DFT results

We ran DFT (PBE) on YScB₂N₄ [Cm, No. 8] (remark: doubtful) and found that its effective mass of electrons is 1.00 m0.
We ran PET-OMat-S (machine-learned potential) on Li₈GeO₆ [P6₃cm, No. 185] and found that its bulk elastic modulus is 74 GPa.
When ordered Ga₀.₈₇₅In₀.₁₂₅As [Pm, No. 6] is calculated with HSE06@PBE, the computed E_g is 1.0 eV.
When GeSe (Pnma) is measured, the smallest direct gap is 1.21 eV (orthorhombic layered, 300 K, photoreflectance). When α-GeSe [Pnma] is calculated with PBE0@PBE, the computed min. direct gap is 2.048 eV.
We ran DFT (PBEsol) on Al4PAs2Sb [Pm] (+2.4% uniaxial strain along [001]) (remark: doubtful) and found that its reciprocal of the direction-averaged inverse hole effective mass is 0.378 m0.
When Na6LiAgS4 [C2/m] is calculated with DFT (PBEsol), the formation energy from the elements is -1.0 eV atom⁻¹.
We ran DFT (PBEsol) on ordered In₀.₅Ga₀.₅N [P3m1, No. 156] (remark: doubtful: the gap is so narrow that the bands may be inverted) and found that its effective mass of electrons is 0.05 m0.
When La2PdCuSb4 [P-4m2] (+1.5% biaxial strain in the (001) plane) is calculated with DFT (PBEsol), the average DOS within approximately ±0.2 eV of the Fermi level is 0.410 states/eV per atom, the energy difference ΔE with respect to the unstrained lattice is 3.398 meV/atom and the ⟨σ_∥⟩ (tension positive) is 1.522 GPa.
We ran PBE+D3(BJ) on ZrReS₂Te₂ [P-6m2, No. 187] and found that its density ρ is 7.466 g cm⁻³, its mean nearest-neighbour (NN) spacing is 2.632 Å, its a-axis lattice constant is 3.528 Å, its unit-cell edge length c is 12.31 Å and its mean Zr-site bond distance (CN = 6) is 2.575 Å.
When TaNbO5 [P2/m] (+2.25% shear strain between [001] and [010]) is calculated with r2SCAN meta-GGA, the effective mass of electrons is 0.72 m0.
We ran r2SCAN meta-GGA on YYbAl2O6 [P-3m1] (+3.6% shear strain between [1-100] and [0001]) and found that its effective mass of electrons is 0.41 m0.
We ran MACE-MPA-0 (machine-learned potential) on Li₂TaNbO₆ [R3, No. 146] (+1.2% uniaxial strain along [0001]) and found that its volume per atom is 11 Å3/atom.
When ordered AlSb₀.₂₅As₀.₇₅ [P-43m, No. 215] (on the lattice of Ga4SbAs3) is calculated with DFT (PBE), the mean nearest-neighbour (NN) spacing is 2.533 Å and the mean Al-site bond distance (CN = 4) is 2.548 Å.
We ran DFT (PBE) on lithium titanium silicate (Li₂TiSiO₅) [P4/nmm, No. 129] (+1.5% biaxial strain in the (001) plane) and found that its effective mass of electrons is 2.24 m0.
We ran HSE06@PBE on ordered Mg₀.₇₅Zn₀.₂₅O [Pm-3m, No. 221] (+2% biaxial strain in the (001) plane) and found that its computed E_g is 3.7 eV.
Measurements on SiC (β, cubic, F-43m) find a formation enthalpy of -65.3 kJ/mol, or -0.338 eV/atom (298 K). When 8H-silicon carbide (started as P63mc (form 1)) is calculated with PET-OMat-S (machine-learned potential), the formation energy from the elements is -0.3 eV atom⁻¹.
We ran DFT (PBE) on B2 ScCu [Pm-3m] and found that its average DOS within approximately ±0.2 eV of the Fermi level is 0.712 states/eV per atom and its ⟨v_F⟩ is 4.685 10⁵ m/s.
In experiments on CdS (cubic, F-43m) at ambient pressure, the band gap is 2.41 eV. When zinc blende cadmium sulfide (at 3 GPa) is calculated with revPBE, the computed min. direct gap is 1.279 eV.
When Sr2MgWO6 [I4/m] (at 5 GPa) is calculated with DFT (PBE), the volume per atom is 12 Å3/atom.
When B2 AuCd [Pm-3m] (+0.5% biaxial strain in the (110) plane) is calculated with DFT-LDA, the computed E_g is 0.0 eV.
We ran optB88-vdW on ordered Mo₀.₂₅W₀.₇₅ [Fm-3m, No. 225] (+1% biaxial strain in the (001) plane) (remark: doubtful: the k-mesh, or the interpolation on it, may be too coarse) and found that its average DOS within approximately ±0.2 eV of the Fermi level is 0.517 states/eV per atom and its ⟨v_F⟩ is 5.067 10⁵ m/s.
When Fe₂PtNi₅ [Pmmm, No. 47] is calculated with DFT (PBE), the total magnetic moment per atom is 1.2 μB/atom.
Experimentally, Cu2O (Pn-3m) has a hole mass of 0.56 m_e. We ran DFT (PBE) on cuprous oxide (Cu₂O) [Pn-3m, No. 224] and found that its reciprocal of the direction-averaged inverse hole effective mass is 0.441 m0.
We ran r2SCAN+D3(BJ) on phosphorus tribromide (PBr₃) [P6₃, No. 173] (+1% biaxial strain in the (0001) plane) and found that its energy difference ΔE with respect to the unstrained lattice is 0.117 meV/atom and its ⟨σ_∥⟩ (tension positive) is 0.085 GPa.
We ran DFT (PBE) on VWO5 [Pmm2] (+4.5% biaxial strain in the (001) plane, other dimensions held) and found that its mean nearest-neighbour (NN) spacing is 1.860 Å, its minimum first-shell coordination distance d_min of V is 1.647 Å and its longest center-to-vertex distance in the V coordination polyhedron is 1.818 Å.
We ran DFT (PBE) on MgLaHg₂ [Fm-3m, No. 225] (-1% uniaxial strain along [110]) and found that its density ρ is 9.110 g cm⁻³, its mean nearest-neighbour (NN) spacing is 3.203 Å, its minimum first-shell coordination distance d_min of La is 3.217 Å, its longest center-to-vertex distance in the La coordination polyhedron is 3.225 Å and its average strain perpendicular to the loading direction is 0.359 %.
We ran DFT-LDA on CoPtCu [P3m1, No. 156] (+1.6% biaxial strain in the (0001) plane) and found that its total magnetic moment per atom is 0.6 μB/atom.
We ran optB88-vdW on Zr₂TaNbSi₄ [P2/m, No. 10] and found that its average DOS within approximately ±0.2 eV of the Fermi level is 0.598 states/eV per atom.
We ran Tersoff (force field) on GeSi₅ [I-4m2, No. 119] (-0.5% biaxial strain in the (110) plane) (remark: without LO-TO splitting) and found that its top zone-centre optical mode is 530 cm-1.
When TaCrCN [Pmm2, No. 25] is calculated with SevenNet-0 (machine-learned potential), the formation energy from the elements is -0.3 eV atom⁻¹.
We ran r2SCAN meta-GGA on ordered Si₀.₂₅Ge₀.₇₅O₂ [C2, No. 5] (+2% uniaxial strain along [010]) and found that its volume per atom is 15 Å3/atom.
We ran DFT (PBEsol) on ordered Ge₁.₅Si₁.₅N₄ [C2, No. 5] (+2% biaxial strain in the (010) plane) and found that its computed E_g is 2.5 eV.